First-principles data

| compound | symmetry | case | functional | remark | highest zone-center phonon frequency [cm⁻¹] | experiment |
|---|---|---|---|---|---|---|
| hexagonal WMo2C3 | P-6m2 | pressure: 9 GPa | PET-OMAD-S (machine-learned potential) | without LO-TO splitting | 754 | - |
| rhombohedral ScBi2FeO6 | R3 | - | PET-OMat-S (machine-learned potential) | not the ground state; without LO-TO splitting | 631 | - |
| cubic GaN | - | - | PBE | without LO-TO splitting | 513 | highest zone-centre phonon = 552 cm⁻¹ |
| orthorhombic TiSi | Cmmm | pressure: 2.5 GPa | PET-OMat-S (machine-learned potential) | without LO-TO splitting | 377 | - |
| orthorhombic Sc3AlN4 | Pmmm | (100)-plane biaxial strain: +0.75% | PBEsol | without LO-TO splitting | 675 | - |
| Cd2SeTe | P3m1 | +3% biaxial strain in the (0001) plane | PBE | without LO-TO splitting | 161 | - |
| tetragonal NbP | I41md | - | PBE | without LO-TO splitting | 381 | highest zone-centre phonon = 391 cm⁻¹ (single crystal, Raman at room temperature) |
| CuCdSb | F-43m | - | PET-OMat-S (machine-learned potential) | without LO-TO splitting | 143 | - |
| antifluorite Li2O | - | - | PBEsol | without LO-TO splitting | 539 | highest zone-centre phonon = 520 cm⁻¹ (antifluorite, powder, Raman spectroscopy) |
| hexagonal LiCu3In2 | P-6m2 | - | MACE-MPA-0 (machine-learned potential) | without LO-TO splitting | 271 | - |
| h-MgO | P63/mmc | - | r²SCAN | without LO-TO splitting | 550 | MgO (rocksalt, Fm-3m): highest zone-centre phonon = 401 cm⁻¹ (powder, IR absorption) |
| PtLiSi | F-43m | +3% biaxial strain in the (001) plane, other dimensions held | MACE-MPA-0 (machine-learned potential) | without LO-TO splitting | 396 | - |
| monoclinic Nb4TaN5 | C2/m | - | PET-OMat-S (machine-learned potential) | without LO-TO splitting | 643 | - |
| α-SnO | P4/nmm | -0.75% biaxial strain in the (001) plane | PBE+D3(BJ) | without LO-TO splitting | 463 | - |
| trigonal Al3N2P | P3m1 | - | MACE-MPA-0 (machine-learned potential) | without LO-TO splitting | 707 | - |
| orthorhombic Hf3Nb2WN6 | Cmmm | - | PET-OMat-S (machine-learned potential) | without LO-TO splitting | 570 | - |
| alpha-quartz SiO2 | - | under uniaxial strain of +3% in the [1-100] direction | rigid-ion Morse (force field) | without LO-TO splitting | 1050 | unstrained SiO2 (P3221): highest zone-centre phonon = 1157 cm⁻¹ (1.5 K, infrared reflectivity fit) |
| CuPt-ordered InGaAs2 | - | - | CHGNet 0.3.0 (machine-learned potential) | without LO-TO splitting | 143 | - |
| tetragonal CsKCdSe2 | P-4m2 | - | PBEsol | without LO-TO splitting | 144 | - |
| trigonal Ga4Al2N3P3 | P3m1 | - | SevenNet-l3i5 (machine-learned potential) | without LO-TO splitting | 585 | - |
| RuCuAl4 | I422 | - | PET-OMat-S (machine-learned potential) | without LO-TO splitting | 363 | - |
| hexagonal-diamond Ge | P63/mmc | -1% uniaxial strain along [11-20] | GFN1-xTB (tight binding) | without LO-TO splitting | 236 | unstrained Ge (4-layer polytype, P63/mmc): highest zone-centre phonon = 299 cm⁻¹ (powder, Raman) |
| Hg2SeTe | P3m1 | - | LDA | without LO-TO splitting | 170 | - |
| Ga2PAs | P-4m2 | on the lattice of In2PAs | PBEsol | without LO-TO splitting | 247 | - |
| BaSb2O6 | P-31m | +2.4% biaxial strain in the (0001) plane, other dimensions held | PW91 | without LO-TO splitting | 591 | - |
| SnS2 | - | two-dimensional crystal | PBEsol | without LO-TO splitting | 357 | - |
| rhombohedral SrZnSeTe | R3m | - | PET-OMat-S (machine-learned potential) | without LO-TO splitting | 153 | - |
| rhombohedral Sn3SiO8 | R-3 | using the Sn3GeO8 cell parameters | PBE | without LO-TO splitting | 648 | - |
| rhombohedral PbCaF4 | R-3m | - | PET-MAD-S 1.6 (machine-learned potential) | without LO-TO splitting | 399 | - |
| monoclinic PdNi | C2/m | - | MEAM (force field) | without LO-TO splitting | 245 | - |
| trigonal GeSi4C5 | P3m1 | - | GFN1-xTB (tight binding) | without LO-TO splitting | 767 | - |
| gamma-ZrH | P42/mmc | - | LDA | without LO-TO splitting | 1374 | - |